Relaxed structures from a DFT study of Sr on Si's site in Si (Fd-3m)

They can include metastable forms and reference structures, such as a clean host or a free molecule. Learned potentials proposed many of the starting structures, and made any amorphous part.

A periodic cell (Si53Sr, charge +1, net moment 1 μB), relaxed in HSE06:
54
Lattice="8.1665 -8.1665 0 8.1665 0 8.1665 0 -8.1665 8.1665" pbc="T T T"
Sr 8.837 -7.479 1.817
Si 4.777 -3.41 2.079
Si 6.894 -5.541 2.423
Si 2.612 -1.255 2.408
Si 8.855 -10.318 3.422
Si 6.007 -7.475 3.425
Si 3.386 -4.784 3.409
Si 7.516 -8.815 4.692
Si 10.174 -6.157 4.684
Si 4.703 -6.121 4.824
Si 2.049 -3.458 4.817
Si 7.484 -3.337 4.825
Si 4.825 -0.684 4.817
Si 6.129 -10.203 6.025
Si 8.842 -13.004 6.129
Si 11.592 -10.227 6.127
Si 3.327 -7.495 6.137
Si 8.847 -7.485 6.104
Si 6.104 -4.741 6.128
Si 7.521 -11.524 7.391
Si 10.218 -8.851 7.442
Si 4.807 -8.819 7.398
Si 7.48 -6.116 7.443
Si 12.89 -6.15 7.394
Si 10.185 -3.445 7.397
Si 1.872 -6.292 7.492
Si 4.764 -3.401 7.518
Si 7.644 -0.52 7.48
Si 11.487 -13.012 8.725
Si 6.074 -12.871 8.659
Si 3.471 -10.274 8.67
Si 14.371 -10.127 8.731
Si 8.844 -10.196 8.81
Si 6.138 -7.492 8.811
Si 11.559 -7.476 8.81
Si 8.855 -4.774 8.811
Si 10.215 -11.585 10.113
Si 12.946 -8.849 10.116
Si 4.748 -6.118 10.111
Si 7.482 -3.385 10.116
Si 7.492 -8.843 10.173
Si 10.208 -6.125 10.175
Si 14.291 -12.931 11.484
Si 11.569 -10.208 11.486
Si 8.849 -7.485 11.539
Si 11.682 -15.666 11.581
Si 8.833 -12.814 11.585
Si 6.15 -10.185 11.574
Si 12.931 -11.569 12.829
Si 10.227 -8.856 12.863
Si 7.476 -6.107 12.861
Si 11.562 -12.938 14.185
Si 14.366 -15.635 14.293
Si 8.868 -10.132 14.299

A periodic cell (Si53Sr, charge -1, net moment 1 μB), relaxed in HSE06:
54
Lattice="8.1665 -8.1665 0 8.1665 0 8.1665 0 -8.1665 8.1665" pbc="T T T"
Sr 8.853 -7.479 1.835
Si 4.762 -3.406 1.953
Si 6.834 -5.467 2.568
Si 2.702 -1.329 2.568
Si 8.829 -10.303 3.43
Si 6.027 -7.504 3.429
Si 3.417 -4.75 3.365
Si 7.497 -8.835 4.707
Si 10.2 -6.133 4.711
Si 4.708 -6.125 4.777
Si 2.042 -3.457 4.778
Si 7.486 -3.342 4.782
Si 4.825 -0.68 4.78
Si 8.892 -13.001 6.134
Si 6.124 -10.209 6.06
Si 11.582 -10.219 6.097
Si 8.848 -7.485 6.1
Si 3.332 -7.442 6.135
Si 6.112 -4.752 6.096
Si 7.523 -11.561 7.394
Si 10.217 -8.856 7.445
Si 4.771 -8.811 7.394
Si 12.926 -6.161 7.389
Si 7.477 -6.116 7.445
Si 10.172 -3.408 7.389
Si 1.888 -6.277 7.55
Si 4.764 -3.403 7.476
Si 7.647 -0.521 7.559
Si 11.512 -12.986 8.706
Si 6.123 -12.932 8.684
Si 3.403 -10.211 8.685
Si 14.35 -10.151 8.704
Si 8.835 -10.207 8.811
Si 6.126 -7.498 8.811
Si 11.569 -7.473 8.807
Si 8.86 -4.764 8.807
Si 10.226 -11.586 10.12
Si 12.952 -8.861 10.115
Si 4.748 -6.106 10.118
Si 7.473 -3.381 10.117
Si 7.478 -8.855 10.182
Si 10.213 -6.12 10.178
Si 14.302 -12.936 11.504
Si 6.103 -10.229 11.533
Si 11.564 -10.197 11.504
Si 8.846 -7.487 11.541
Si 11.673 -15.632 11.602
Si 8.868 -12.83 11.603
Si 12.933 -11.567 12.845
Si 10.213 -8.849 12.896
Si 7.484 -6.121 12.896
Si 11.573 -12.926 14.223
Si 14.367 -15.696 14.304
Si 8.804 -10.132 14.304

A periodic cell (Si53Sr, charge -2), relaxed in HSE06 with forces of up to 0.12 eV/Å left:
54
Lattice="8.1665 -8.1665 0 8.1665 0 8.1665 0 -8.1665 8.1665" pbc="T T T"
Sr 8.854 -7.479 1.833
Si 4.756 -3.413 1.87
Si 6.77 -5.392 2.678
Si 2.777 -1.394 2.679
Si 3.435 -4.73 3.333
Si 8.815 -10.282 3.419
Si 6.048 -7.517 3.419
Si 7.482 -8.85 4.719
Si 4.717 -6.121 4.736
Si 10.219 -6.116 4.732
Si 2.045 -3.448 4.738
Si 7.485 -3.354 4.737
Si 4.813 -0.682 4.736
Si 8.917 -12.995 6.121
Si 6.115 -10.218 6.079
Si 11.584 -10.218 6.076
Si 8.846 -7.486 6.097
Si 3.339 -7.417 6.121
Si 6.113 -4.751 6.075
Si 7.522 -11.59 7.389
Si 10.222 -8.862 7.441
Si 4.744 -8.811 7.389
Si 12.949 -6.168 7.376
Si 7.47 -6.111 7.442
Si 10.165 -3.382 7.378
Si 4.767 -3.4 7.459
Si 1.889 -6.278 7.553
Si 7.653 -0.513 7.562
Si 6.14 -12.965 8.695
Si 11.518 -12.979 8.69
Si 3.372 -10.19 8.697
Si 14.348 -10.151 8.687
Si 8.831 -10.217 8.803
Si 6.116 -7.502 8.803
Si 11.578 -7.472 8.797
Si 8.861 -4.754 8.798
Si 10.232 -11.59 10.116
Si 12.961 -8.864 10.11
Si 4.742 -6.1 10.114
Si 7.468 -3.371 10.111
Si 7.466 -8.868 10.18
Si 10.218 -6.115 10.172
Si 14.311 -12.941 11.5
Si 6.071 -10.261 11.502
Si 11.559 -10.188 11.501
Si 8.842 -7.489 11.529
Si 11.65 -15.607 11.596
Si 8.893 -12.852 11.597
Si 12.935 -11.565 12.841
Si 10.206 -8.843 12.9
Si 7.488 -6.126 12.901
Si 11.584 -12.913 14.242
Si 14.36 -15.723 14.29
Si 8.775 -10.137 14.29

A periodic cell (Si53Sr, net moment 2 μB), relaxed in HSE06:
54
Lattice="8.1665 -8.1665 0 8.1665 0 8.1665 0 -8.1665 8.1665" pbc="T T T"
Sr 8.839 -7.486 1.792
Si 4.766 -3.412 1.953
Si 6.86 -5.491 2.565
Si 2.671 -1.299 2.56
Si 8.818 -10.304 3.427
Si 6.025 -7.512 3.429
Si 3.41 -4.757 3.359
Si 7.497 -8.834 4.728
Si 10.199 -6.133 4.727
Si 4.703 -6.122 4.777
Si 2.046 -3.46 4.775
Si 7.481 -3.344 4.772
Si 4.82 -0.686 4.765
Si 8.877 -13.003 6.124
Si 6.117 -10.217 6.066
Si 11.588 -10.224 6.092
Si 3.329 -7.458 6.128
Si 8.848 -7.484 6.111
Si 6.107 -4.746 6.093
Si 7.527 -11.562 7.397
Si 10.224 -8.86 7.439
Si 4.771 -8.809 7.399
Si 12.924 -6.164 7.391
Si 7.472 -6.108 7.44
Si 10.171 -3.408 7.395
Si 1.894 -6.271 7.521
Si 4.767 -3.399 7.483
Si 7.628 -0.535 7.507
Si 11.511 -12.987 8.711
Si 6.108 -12.919 8.69
Si 3.424 -10.232 8.696
Si 14.352 -10.146 8.714
Si 8.838 -10.203 8.804
Si 6.131 -7.496 8.804
Si 11.565 -7.474 8.803
Si 8.858 -4.767 8.804
Si 10.229 -11.577 10.11
Si 12.944 -8.858 10.111
Si 4.756 -6.103 10.108
Si 7.473 -3.387 10.111
Si 7.484 -8.85 10.172
Si 10.209 -6.124 10.171
Si 14.3 -12.933 11.498
Si 6.113 -10.222 11.519
Si 11.567 -10.199 11.499
Si 8.846 -7.487 11.535
Si 11.669 -15.615 11.589
Si 8.883 -12.83 11.592
Si 12.933 -11.567 12.841
Si 10.217 -8.849 12.878
Si 7.482 -6.116 12.877
Si 11.58 -12.919 14.228
Si 14.36 -15.678 14.283
Si 8.824 -10.136 14.287

A periodic cell (Si53Sr), relaxed in HSE06:
54
Lattice="8.1665 -8.1665 0 8.1665 0 8.1665 0 -8.1665 8.1665" pbc="T T T"
Sr 8.846 -7.479 1.819
Si 4.771 -3.403 2.056
Si 6.891 -5.538 2.419
Si 2.624 -1.264 2.411
Si 8.851 -10.318 3.417
Si 6.008 -7.481 3.417
Si 3.39 -4.778 3.398
Si 7.511 -8.82 4.674
Si 10.181 -6.152 4.668
Si 4.705 -6.13 4.81
Si 2.04 -3.458 4.807
Si 7.491 -3.338 4.815
Si 4.828 -0.674 4.813
Si 6.132 -10.2 6.027
Si 8.872 -13.005 6.14
Si 11.585 -10.221 6.112
Si 3.324 -7.462 6.146
Si 8.848 -7.485 6.085
Si 6.11 -4.75 6.112
Si 7.525 -11.527 7.386
Si 4.802 -8.812 7.389
Si 10.213 -8.847 7.438
Si 12.898 -6.156 7.387
Si 7.485 -6.121 7.438
Si 10.176 -3.439 7.387
Si 1.886 -6.275 7.549
Si 4.762 -3.404 7.49
Si 7.643 -0.526 7.558
Si 11.506 -12.991 8.707
Si 6.091 -12.887 8.651
Si 3.447 -10.25 8.655
Si 14.353 -10.148 8.706
Si 8.844 -10.197 8.81
Si 6.135 -7.49 8.811
Si 11.563 -7.477 8.81
Si 8.854 -4.771 8.81
Si 10.223 -11.584 10.115
Si 12.946 -8.863 10.112
Si 4.749 -6.108 10.113
Si 7.471 -3.386 10.114
Si 7.493 -8.84 10.175
Si 10.205 -6.128 10.174
Si 14.297 -12.935 11.5
Si 11.564 -10.202 11.5
Si 11.684 -15.664 11.582
Si 8.835 -12.817 11.584
Si 6.142 -10.19 11.567
Si 8.849 -7.485 11.551
Si 12.93 -11.569 12.838
Si 10.218 -8.854 12.892
Si 7.479 -6.115 12.89
Si 11.56 -12.941 14.19
Si 14.375 -15.675 14.312
Si 8.825 -10.127 14.312

A periodic cell (Si53Sr, charge +2), relaxed in HSE06:
54
Lattice="8.1665 -8.1665 0 8.1665 0 8.1665 0 -8.1665 8.1665" pbc="T T T"
Sr 7.887 -7.634 0.538
Si 2.108 -0.696 2.032
Si 4.783 -3.393 2.07
Si 7.245 -5.634 2.551
Si 8.879 -10.191 3.369
Si 3.407 -4.761 3.404
Si 6.139 -7.493 3.459
Si 2.032 -3.412 4.749
Si 4.644 -0.659 4.685
Si 7.553 -8.84 4.765
Si 4.758 -6.107 4.768
Si 10.236 -6.085 4.835
Si 7.38 -3.222 4.937
Si 8.877 -12.961 6.139
Si 6.192 -10.197 6.133
Si 11.554 -10.225 6.116
Si 8.866 -7.468 6.148
Si 3.451 -7.497 6.158
Si 6.099 -4.778 6.175
Si 7.005 -1.429 6.761
Si 7.559 -11.554 7.482
Si 4.833 -8.844 7.487
Si 10.229 -8.847 7.472
Si 13.03 -6.196 7.513
Si 2.127 -6.104 7.452
Si 7.505 -6.119 7.495
Si 4.655 -3.483 7.5
Si 10.341 -3.462 7.537
Si 6.171 -12.884 8.846
Si 14.249 -10.35 8.816
Si 11.59 -7.495 8.836
Si 8.885 -4.773 8.841
Si 11.517 -12.967 8.926
Si 3.47 -10.178 8.853
Si 8.873 -10.178 8.861
Si 6.148 -7.468 8.864
Si 10.235 -11.495 10.234
Si 7.507 -8.829 10.205
Si 12.996 -8.825 10.152
Si 4.784 -6.121 10.22
Si 10.249 -6.125 10.192
Si 7.532 -3.421 10.194
Si 11.497 -15.579 11.533
Si 8.886 -7.482 11.548
Si 14.332 -12.939 11.568
Si 11.682 -10.195 11.57
Si 6.105 -10.138 11.568
Si 8.948 -12.729 11.766
Si 13.018 -11.565 12.938
Si 10.312 -8.796 12.862
Si 7.535 -6.14 12.911
Si 14.269 -15.719 14.148
Si 11.702 -12.951 14.315
Si 9.135 -10.169 14.338

A periodic cell (Si53Sr, charge +2), relaxed in DD-RSH-CAM:
54
Lattice="8.1665 -8.1665 0 8.1665 0 8.1665 0 -8.1665 8.1665" pbc="T T T"
Sr 8.854 -7.481 1.826
Si 4.773 -3.389 2.092
Si 6.912 -5.549 2.46
Si 2.622 -1.253 2.461
Si 8.854 -10.312 3.448
Si 6.02 -7.479 3.447
Si 3.389 -4.777 3.407
Si 7.523 -8.81 4.731
Si 10.183 -6.15 4.721
Si 4.712 -6.091 4.828
Si 2.075 -3.456 4.831
Si 7.473 -3.331 4.825
Si 4.835 -0.692 4.825
Si 8.819 -12.989 6.127
Si 6.13 -10.204 6.053
Si 11.603 -10.219 6.148
Si 3.346 -7.512 6.124
Si 8.855 -7.478 6.131
Si 6.112 -4.73 6.148
Si 7.525 -11.518 7.421
Si 4.815 -8.808 7.42
Si 1.89 -6.279 7.438
Si 12.894 -6.141 7.423
Si 10.189 -3.438 7.42
Si 7.638 -0.526 7.416
Si 10.229 -8.845 7.459
Si 7.487 -6.104 7.458
Si 4.775 -3.39 7.54
Si 6.071 -12.856 8.697
Si 3.473 -10.26 8.694
Si 11.486 -13.015 8.752
Si 8.852 -10.185 8.823
Si 14.391 -10.108 8.76
Si 6.148 -7.481 8.822
Si 11.565 -7.471 8.827
Si 8.859 -4.766 8.826
Si 10.219 -11.575 10.122
Si 12.952 -8.837 10.13
Si 4.759 -6.115 10.123
Si 7.496 -3.379 10.131
Si 7.503 -8.829 10.178
Si 10.212 -6.119 10.181
Si 14.288 -12.912 11.491
Si 11.587 -10.211 11.49
Si 8.857 -7.476 11.542
Si 11.687 -15.648 11.599
Si 8.853 -12.814 11.599
Si 6.162 -10.17 11.572
Si 12.938 -11.561 12.848
Si 10.242 -8.852 12.843
Si 7.479 -6.092 12.843
Si 11.576 -12.923 14.212
Si 14.364 -15.594 14.285
Si 8.905 -10.133 14.285

A periodic cell (Si53Sr, charge +1, net moment 1 μB), relaxed in DD-RSH-CAM:
54
Lattice="8.1665 -8.1665 0 8.1665 0 8.1665 0 -8.1665 8.1665" pbc="T T T"
Sr 8.837 -7.479 1.827
Si 4.777 -3.41 2.075
Si 6.891 -5.538 2.427
Si 2.615 -1.258 2.411
Si 8.852 -10.318 3.422
Si 6.007 -7.478 3.424
Si 3.386 -4.784 3.408
Si 7.516 -8.814 4.692
Si 10.173 -6.158 4.683
Si 4.703 -6.122 4.824
Si 2.048 -3.458 4.817
Si 7.484 -3.337 4.824
Si 4.825 -0.683 4.816
Si 6.13 -10.203 6.025
Si 8.843 -13.007 6.13
Si 11.593 -10.228 6.127
Si 3.325 -7.494 6.138
Si 8.847 -7.485 6.105
Si 6.103 -4.74 6.129
Si 7.523 -11.524 7.39
Si 10.218 -8.852 7.441
Si 4.807 -8.816 7.396
Si 12.889 -6.152 7.392
Si 7.48 -6.115 7.442
Si 10.183 -3.446 7.395
Si 1.864 -6.3 7.498
Si 4.764 -3.401 7.521
Si 7.652 -0.512 7.486
Si 11.483 -13.015 8.72
Si 6.075 -12.871 8.656
Si 3.471 -10.274 8.666
Si 14.375 -10.124 8.726
Si 8.844 -10.195 8.81
Si 6.138 -7.491 8.811
Si 11.559 -7.477 8.811
Si 8.854 -4.774 8.812
Si 10.217 -11.587 10.11
Si 12.947 -8.851 10.114
Si 4.747 -6.116 10.109
Si 7.481 -3.384 10.113
Si 7.492 -8.843 10.173
Si 10.208 -6.125 10.174
Si 14.291 -12.93 11.484
Si 11.569 -10.208 11.485
Si 8.849 -7.485 11.54
Si 11.682 -15.663 11.58
Si 8.835 -12.815 11.584
Si 6.15 -10.185 11.574
Si 12.931 -11.569 12.829
Si 10.227 -8.857 12.862
Si 7.476 -6.107 12.86
Si 11.562 -12.938 14.185
Si 14.368 -15.637 14.294
Si 8.866 -10.13 14.3

A periodic cell (Si53Sr, charge -1, net moment 1 μB), relaxed in DD-RSH-CAM:
54
Lattice="8.1665 -8.1665 0 8.1665 0 8.1665 0 -8.1665 8.1665" pbc="T T T"
Sr 8.854 -7.479 1.853
Si 4.762 -3.406 1.952
Si 6.829 -5.461 2.574
Si 2.708 -1.334 2.573
Si 8.827 -10.302 3.43
Si 6.027 -7.505 3.429
Si 3.418 -4.749 3.365
Si 7.498 -8.835 4.707
Si 10.2 -6.134 4.711
Si 4.708 -6.124 4.776
Si 2.044 -3.457 4.778
Si 7.485 -3.342 4.782
Si 4.825 -0.681 4.78
Si 8.891 -13.002 6.133
Si 6.124 -10.209 6.06
Si 11.583 -10.22 6.098
Si 8.848 -7.486 6.101
Si 3.331 -7.442 6.135
Si 6.112 -4.751 6.098
Si 7.524 -11.56 7.392
Si 10.218 -8.856 7.445
Si 4.772 -8.81 7.393
Si 12.925 -6.162 7.387
Si 7.477 -6.116 7.445
Si 10.171 -3.409 7.387
Si 4.764 -3.403 7.479
Si 1.877 -6.288 7.551
Si 7.658 -0.509 7.561
Si 11.507 -12.991 8.701
Si 6.124 -12.933 8.681
Si 3.401 -10.21 8.682
Si 14.355 -10.146 8.699
Si 8.835 -10.207 8.812
Si 6.127 -7.498 8.811
Si 11.569 -7.473 8.807
Si 8.86 -4.764 8.808
Si 10.226 -11.587 10.117
Si 12.953 -8.862 10.112
Si 4.746 -6.106 10.116
Si 7.472 -3.379 10.114
Si 7.478 -8.855 10.182
Si 10.213 -6.12 10.178
Si 14.301 -12.935 11.502
Si 6.102 -10.23 11.532
Si 11.565 -10.198 11.502
Si 8.846 -7.487 11.541
Si 11.673 -15.629 11.603
Si 8.87 -12.83 11.604
Si 12.933 -11.567 12.845
Si 10.214 -8.85 12.893
Si 7.483 -6.12 12.893
Si 11.573 -12.926 14.222
Si 14.369 -15.696 14.304
Si 8.804 -10.131 14.304

A periodic cell (Si53Sr, charge -2), relaxed in DD-RSH-CAM with forces of up to 0.13 eV/Å left:
54
Lattice="8.1665 -8.1665 0 8.1665 0 8.1665 0 -8.1665 8.1665" pbc="T T T"
Sr 8.854 -7.478 1.846
Si 4.756 -3.413 1.869
Si 6.768 -5.388 2.68
Si 2.78 -1.396 2.681
Si 3.435 -4.729 3.333
Si 8.813 -10.28 3.417
Si 6.049 -7.518 3.417
Si 7.483 -8.849 4.719
Si 4.717 -6.12 4.736
Si 10.217 -6.117 4.733
Si 2.045 -3.446 4.738
Si 7.484 -3.355 4.737
Si 4.813 -0.682 4.735
Si 8.918 -12.996 6.122
Si 6.116 -10.217 6.08
Si 11.585 -10.219 6.078
Si 8.846 -7.486 6.1
Si 3.338 -7.416 6.122
Si 6.112 -4.749 6.077
Si 7.523 -11.589 7.388
Si 10.223 -8.863 7.441
Si 4.745 -8.809 7.388
Si 12.948 -6.17 7.374
Si 7.469 -6.11 7.441
Si 10.164 -3.383 7.376
Si 4.767 -3.4 7.463
Si 1.88 -6.287 7.555
Si 7.662 -0.503 7.564
Si 6.142 -12.968 8.692
Si 11.514 -12.984 8.686
Si 3.37 -10.189 8.694
Si 14.353 -10.147 8.682
Si 8.83 -10.217 8.803
Si 6.117 -7.503 8.804
Si 11.577 -7.471 8.798
Si 8.861 -4.755 8.799
Si 10.233 -11.591 10.114
Si 12.962 -8.865 10.107
Si 4.741 -6.099 10.111
Si 7.468 -3.37 10.108
Si 7.465 -8.868 10.182
Si 10.218 -6.115 10.173
Si 14.311 -12.941 11.499
Si 6.07 -10.263 11.503
Si 11.559 -10.188 11.5
Si 8.842 -7.49 11.53
Si 11.649 -15.606 11.596
Si 8.895 -12.853 11.596
Si 12.935 -11.565 12.84
Si 10.207 -8.844 12.9
Si 7.488 -6.126 12.9
Si 11.584 -12.913 14.241
Si 14.361 -15.724 14.29
Si 8.774 -10.136 14.291

A periodic cell (Si53Sr, net moment 2 μB), relaxed in DD-RSH-CAM:
54
Lattice="8.1665 -8.1665 0 8.1665 0 8.1665 0 -8.1665 8.1665" pbc="T T T"
Sr 8.839 -7.487 1.808
Si 4.766 -3.412 1.954
Si 6.855 -5.487 2.567
Si 2.676 -1.303 2.563
Si 8.818 -10.304 3.427
Si 6.026 -7.513 3.428
Si 3.41 -4.756 3.359
Si 7.498 -8.834 4.728
Si 10.198 -6.134 4.727
Si 4.703 -6.121 4.776
Si 2.047 -3.46 4.774
Si 7.48 -3.344 4.771
Si 4.82 -0.686 4.764
Si 8.876 -13.004 6.125
Si 6.117 -10.217 6.066
Si 11.589 -10.224 6.093
Si 3.329 -7.458 6.128
Si 8.848 -7.484 6.112
Si 6.106 -4.745 6.094
Si 7.527 -11.561 7.396
Si 10.224 -8.86 7.438
Si 4.772 -8.808 7.398
Si 12.922 -6.165 7.39
Si 7.472 -6.108 7.44
Si 10.17 -3.41 7.393
Si 1.886 -6.28 7.521
Si 4.767 -3.399 7.487
Si 7.636 -0.527 7.506
Si 11.506 -12.992 8.708
Si 6.11 -12.921 8.688
Si 3.422 -10.231 8.694
Si 14.357 -10.141 8.712
Si 8.838 -10.202 8.805
Si 6.132 -7.496 8.805
Si 11.564 -7.474 8.803
Si 8.858 -4.768 8.804
Si 10.229 -11.578 10.108
Si 12.945 -8.858 10.11
Si 4.755 -6.103 10.106
Si 7.473 -3.386 10.109
Si 7.484 -8.85 10.173
Si 10.209 -6.123 10.172
Si 14.299 -12.933 11.497
Si 6.112 -10.223 11.52
Si 11.567 -10.2 11.498
Si 8.846 -7.487 11.536
Si 11.668 -15.614 11.589
Si 8.884 -12.831 11.592
Si 12.933 -11.566 12.84
Si 10.218 -8.85 12.877
Si 7.482 -6.116 12.876
Si 11.579 -12.919 14.227
Si 14.36 -15.677 14.283
Si 8.825 -10.136 14.287

A periodic cell (Si53Sr), relaxed in DD-RSH-CAM:
54
Lattice="8.1665 -8.1665 0 8.1665 0 8.1665 0 -8.1665 8.1665" pbc="T T T"
Sr 8.845 -7.475 1.844
Si 4.774 -3.406 2.055
Si 6.879 -5.526 2.428
Si 2.631 -1.272 2.414
Si 8.85 -10.32 3.417
Si 6.006 -7.482 3.418
Si 3.392 -4.777 3.399
Si 7.512 -8.819 4.672
Si 10.18 -6.153 4.667
Si 4.702 -6.13 4.813
Si 2.04 -3.46 4.809
Si 7.491 -3.335 4.818
Si 4.83 -0.674 4.815
Si 6.132 -10.2 6.025
Si 8.872 -13.01 6.14
Si 11.587 -10.224 6.113
Si 3.32 -7.463 6.147
Si 8.848 -7.486 6.087
Si 6.107 -4.747 6.114
Si 7.526 -11.527 7.381
Si 4.802 -8.811 7.387
Si 10.215 -8.848 7.437
Si 12.897 -6.158 7.383
Si 7.484 -6.12 7.436
Si 10.176 -3.441 7.384
Si 4.762 -3.404 7.498
Si 1.869 -6.292 7.554
Si 7.661 -0.509 7.564
Si 6.092 -12.888 8.644
Si 3.448 -10.252 8.649
Si 11.498 -13 8.702
Si 14.361 -10.14 8.702
Si 8.843 -10.197 8.81
Si 6.135 -7.491 8.81
Si 11.563 -7.476 8.809
Si 8.855 -4.772 8.809
Si 10.223 -11.586 10.111
Si 12.948 -8.862 10.109
Si 4.747 -6.109 10.11
Si 7.472 -3.385 10.11
Si 7.492 -8.841 10.176
Si 10.206 -6.128 10.175
Si 14.296 -12.934 11.496
Si 11.565 -10.203 11.496
Si 11.686 -15.664 11.583
Si 8.835 -12.814 11.586
Si 6.141 -10.191 11.569
Si 8.849 -7.485 11.551
Si 12.93 -11.569 12.834
Si 10.22 -8.856 12.889
Si 7.477 -6.114 12.887
Si 11.56 -12.941 14.188
Si 14.379 -15.674 14.314
Si 8.826 -10.123 14.315

A periodic cell (Si53Sr, charge +2, net moment 2 μB), relaxed in DD-RSH-CAM:
54
Lattice="8.1665 -8.1665 0 8.1665 0 8.1665 0 -8.1665 8.1665" pbc="T T T"
Sr 7.879 -7.636 0.538
Si 2.108 -0.693 2.026
Si 4.786 -3.394 2.07
Si 7.246 -5.632 2.554
Si 8.88 -10.188 3.366
Si 3.406 -4.761 3.404
Si 6.14 -7.494 3.457
Si 2.03 -3.411 4.749
Si 4.644 -0.658 4.685
Si 7.554 -8.84 4.765
Si 4.759 -6.107 4.767
Si 10.237 -6.086 4.836
Si 7.385 -3.222 4.937
Si 8.88 -12.964 6.142
Si 6.193 -10.197 6.133
Si 11.554 -10.225 6.116
Si 8.866 -7.468 6.148
Si 3.449 -7.497 6.159
Si 6.102 -4.777 6.173
Si 6.996 -1.433 6.757
Si 7.561 -11.554 7.481
Si 4.834 -8.843 7.486
Si 10.229 -8.847 7.471
Si 13.032 -6.196 7.514
Si 2.121 -6.114 7.46
Si 7.505 -6.119 7.495
Si 4.655 -3.484 7.499
Si 10.341 -3.462 7.538
Si 6.174 -12.886 8.844
Si 14.249 -10.349 8.818
Si 11.589 -7.495 8.836
Si 8.885 -4.772 8.841
Si 11.515 -12.97 8.925
Si 3.471 -10.179 8.851
Si 8.873 -10.177 8.861
Si 6.148 -7.468 8.864
Si 10.236 -11.495 10.232
Si 7.507 -8.83 10.204
Si 12.995 -8.825 10.152
Si 4.785 -6.12 10.221
Si 10.248 -6.124 10.192
Si 7.531 -3.42 10.194
Si 11.495 -15.578 11.531
Si 8.884 -7.481 11.548
Si 14.332 -12.938 11.569
Si 11.681 -10.195 11.571
Si 6.107 -10.138 11.569
Si 8.952 -12.727 11.768
Si 13.018 -11.565 12.938
Si 10.311 -8.796 12.863
Si 7.535 -6.139 12.912
Si 14.269 -15.717 14.149
Si 11.704 -12.951 14.316
Si 9.134 -10.166 14.342

A periodic cell (Si53Sr, charge +2), relaxed in DD-RSH-CAM with forces of up to 0.12 eV/Å left:
54
Lattice="8.1665 -8.1665 0 8.1665 0 8.1665 0 -8.1665 8.1665" pbc="T T T"
Sr 7.796 -7.734 0.66
Si 4.773 -3.374 2.07
Si 2.259 -0.739 2.147
Si 7.266 -5.646 2.56
Si 8.848 -10.178 3.355
Si 3.398 -4.752 3.389
Si 6.108 -7.486 3.471
Si 4.693 -0.67 4.714
Si 7.545 -8.824 4.76
Si 4.742 -6.1 4.767
Si 10.254 -6.075 4.847
Si 2.024 -3.432 4.759
Si 7.416 -3.246 4.895
Si 6.209 -10.207 6.126
Si 11.543 -10.22 6.103
Si 8.876 -7.467 6.14
Si 6.113 -4.768 6.142
Si 8.892 -13.008 6.178
Si 3.435 -7.462 6.161
Si 6.953 -1.399 6.759
Si 7.57 -11.569 7.484
Si 4.855 -8.821 7.451
Si 10.229 -8.846 7.474
Si 13.03 -6.162 7.527
Si 7.507 -6.11 7.475
Si 4.638 -3.506 7.469
Si 10.313 -3.429 7.521
Si 2.026 -6.27 7.564
Si 14.198 -10.355 8.789
Si 3.484 -10.157 8.805
Si 11.589 -7.486 8.834
Si 8.886 -4.766 8.826
Si 11.487 -13.014 8.874
Si 6.175 -12.866 8.869
Si 8.879 -10.187 8.861
Si 6.163 -7.464 8.853
Si 10.259 -11.516 10.207
Si 7.516 -8.826 10.196
Si 12.979 -8.827 10.16
Si 4.815 -6.085 10.191
Si 10.237 -6.12 10.187
Si 7.522 -3.4 10.154
Si 8.886 -7.482 11.549
Si 11.569 -15.523 11.563
Si 14.347 -12.909 11.562
Si 11.661 -10.194 11.571
Si 6.126 -10.139 11.563
Si 8.981 -12.762 11.725
Si 13.014 -11.553 12.931
Si 10.308 -8.789 12.878
Si 7.543 -6.119 12.903
Si 14.286 -15.667 14.178
Si 11.701 -12.921 14.33
Si 9.08 -10.174 14.304
